Computed values

* MgZn2O3 (I-4m2), -1.2% biaxial strain in the (001) plane: HSE06 calculated band-gap energy 3.17 eV [measured: MgZn2O3 (alloy, P63mc): band gap 3.99 eV (film, optical transmission)]
* wurtzite Si₀.₅Ge₀.₅, under biaxial strain of -2.4% in the (11-20) plane: Tersoff (force field) lowest zone-centre optic mode frequency (negative when imaginary) 120.8 1/cm
* K2MnV2O7 (P-421m): PBE+U V/N 18.1 A^3/atom
* tetragonal Sr₂NbPbO₆ (P4/mmm): MACE-MPA-0 (machine-learned potential) (remark: without LO-TO splitting) highest phonon wavenumber at q = 0 (without LO–TO splitting) 620 1/cm
* rhombohedral InGaSe₃ (R32), using the InGaS₃ cell parameters: PBE average distance from each atom to its closest neighbor 2.505 Å, mean distance d_avg of the 4 nearest atoms from the Se site 2.580 Å
* monoclinic ordered Mg₀.₄Zn₀.₆O (Cm), ε = +1.5% along [100], all other strain components zero: HSE06@PBE calculated band-gap energy 3.41 eV [measured: Mg0.4Zn0.6O (alloy, wurtzite, P63mc): optical gap 4.35 eV (film, 298 K, direct-gap plot, excitonic edge, barrier layer, optical transmittance)]
* orthorhombic SnPbHf₂O₆ (Amm2): PBEsol CBM effective mass 0.41 m_0
* Hf2CO2 (I-4m2), at 3 GPa: LDA V/N 13.2 A^3/atom
* monoclinic Sc₂In₃AlN₆ (Pm), [100] axis strained uniaxially by -1%: r2SCAN CBM effective mass 0.45 m_0
* NaBrF (I4/mmm): LDA formation enthalpy -1.93 eV per atom
* hexagonal Be₃La₂Sb₄ (P-6m2): PET-MAD-S 1.6 (machine-learned potential) V/N 29.7 A^3/atom
* Sn3Se4Te2 (P-3m1), +1% biaxial strain in the (0001) plane: PBE+D3(BJ) calculated band-gap energy 0.00 eV